Simulation summary

| formula | symmetry | case | method | remark | result | experimental value |
|---|---|---|---|---|---|---|
| ZrSn3Se7S | Cm | - | DFT (r2SCAN) | doubtful: it includes the strain energy of another functional's geometry | energy of mixing ΔE_mix (reference states: ZrSn₃Se₈ and ZrSn₃S₈, both in space group P3̄m1) -2.277 meV per atom | - |
| trigonal Ga₂CO | No. 156 | phosphorus-for-carbon substitution, 1 in 9 | DFT (PBEsol) | - | substitution energy E_sub -1.3 eV | - |
| tetragonal Zr₃GeO₈ | No. 121 | neutral vacant zirconium site (4-fold site), 24-atom cell | SCAN | - | calculated largest energy gap near the Fermi level 3.337 eV; calculated E_LUMO − E_HOMO 0.646 eV | - |
| orthorhombic titanium monosilicide (TiSi) | No. 65 | (010) surface, 10.3 Å film | DFT (PBEsol) | - | nearest-neighbor distance averaged over all atoms 2.617 Å; film thickness t from the outermost nuclear positions 8.397 Å; shortest interatomic distance d_min 2.616 Å | - |
| Pb2SSe | Pmmm | neutral Se-on-S antisite, under +0.75% of biaxial strain in the (100) plane ({110} on the underlying cubic axes), 32-atom cell | DFT (PBEsol) | - | average outward breathing displacement of the defect's nearest neighbours 0.049 Å; largest atomic shift in the host crystal 0.051 Å | - |
| fcc platinum | - | - | DFT (PBEsol) | doubtful | density of electronic states g(E) within roughly 0.4 eV on either side of the Fermi level 1.520 states/eV per atom | - |
| tetragonal YLuV₂O₈ | No. 82 | - | MS2 | doubtful: it includes the strain energy of another functional's geometry | E_f -3.0 eV/atom | - |
| Bi2Sb2Se3Te3 | Cm | sheet, 2 layers | RPBE+D3 | doubtful | VBM depth below vacuum 5.3 eV | - |
| LiAlW2O8 | P2 | neutral Al interstitial, 24-atom cell | DFT (PBE) | - | calculated largest energy gap near the Fermi level 1.747 eV; calculated E_LUMO − E_HOMO 0.100 eV | - |
| orthorhombic Hf₄C₃ | No. 69 | - | DFT-LDA | - | density of electronic states g(E) within roughly 0.4 eV on either side of the Fermi level 0.353 states/eV per atom | - |
| zinc blende gallium(III) phosphide(110) surface | No. 216 | 5.8 Å film | LAK | - | VBM depth below vacuum 5.8 eV | ionisation energy 5.95 eV ((110) face) |
| tetragonal MnFeNi₂ | No. 99 | - | PET-OMat-S (machine-learned potential) | - | compression modulus 132 GPa | - |
| trigonal InGaPAs(112̄0) surface | No. 156 | 6.1 Å film | HSEsol | - | calculated E_g 1.4 eV | - |
| marshite (copper iodide) | - | - | MACE-MPA-0 (machine-learned potential) | - | compression modulus 38 GPa | bulk modulus 36.6 GPa (powder, high-pressure neutron diffraction) |
| orthorhombic InGaN₂(010) surface | No. 26 | 17.5 Å film | DFT (PBEsol) | - | VBM depth below vacuum 5.2 eV | - |
| trigonal MgZnSe₂ | No. 156 | - | DFT (PBE) | - | calculated E_g 1.6 eV | - |